Experimentally, O4SnSr2 (Cmce) at ambient pressure has an optical gap of 4.6 eV (roughly, at an unstated temperature, by optical absorption). Calculations on K2NiF4-type O4SnSr2 (space group I4/mmm, tetragonal) (at 1.5 GPa) with PBEsol yield a theoretical band gap of 2.91 eV.

With rev-vdW-DF2, we obtain for Te4TiZr (space group P2/m, monoclinic) (under biaxial strain of +2.4% in the (100) plane, other dimensions fixed) a theoretical band gap of 0.00 eV.

With CHGNet 0.3.0 (machine-learned potential), we obtain for Bi2SbS2 (space group C2/m) (+3% biaxial strain in the (001) plane) (remark: doubtful: it relaxed to a cell whose proportions differ from the given one's by over 8%) an energy relative to the unstrained cell of 0.869 meV/atom and a mean in-plane stress, positive in tension of 0.118 GPa.

With r²SCAN+SOC, we obtain for Al4AsAu3BaSr (space group Pmm2, orthorhombic) a volume of 21.9 Å³/atom.

Calculations on MnAu4CuGa2 (space group P4/mmm) with SCAN (remark: not the ground state; doubtful: it includes the strain energy of another functional's geometry) yield an energy of formation of -0.21 eV/atom.

With LDA, we obtain for HoPo (space group I4/mmm, tetragonal) a density of states within about 0.4 eV of the Fermi level of 4.998 states/eV per atom and a largest spin moment on one atom of 3.319 μB.

With PET-OMat-S+D3(BJ) (machine-learned potential), we obtain for Ba2Au4Sn2SeS5Te2 (space group P1) a shear modulus (Hill average) of 10.22 GPa, a Young's modulus (Hill average) of 27.46 GPa, a Poisson's ratio (Hill average) of 0.344, a longitudinal speed of sound in a polycrystal of 2.550 km/s, a transverse speed of sound in a polycrystal of 1.245 km/s and an elastic Debye temperature of 136.7 K.

With rVV10, we obtain for C10H6I2N2O4 (space group P-1, triclinic) (remark: doubtful) a hole mass (harmonic mean over directions) of 3.486 m_e.